crystal; symmetry; case; method; remark; result; observed
CuAgCo₂; P4mm; -; DFT-r2SCAN; -; net magnetization 0.9 Bohr magnetons per atom; -
FeZn2Al6; P-62m; -; DFT-r2SCAN; -; V/N 15 A^3/atom; -
palmierite-type barium orthovanadate; -; +1% equibiaxial strain in (0001); DFT-PBEsol; -; V/N 16 A^3/atom; unstrained Ba3V2O8 (R-3m): volume = 15.79 Å³/atom (diffraction)
CaSr₂Se₃; Cmcm; +2.25% shear deformation between [001] and [010]; DFT-r2SCAN; doubtful; electron effective mass 0.55 m₀; -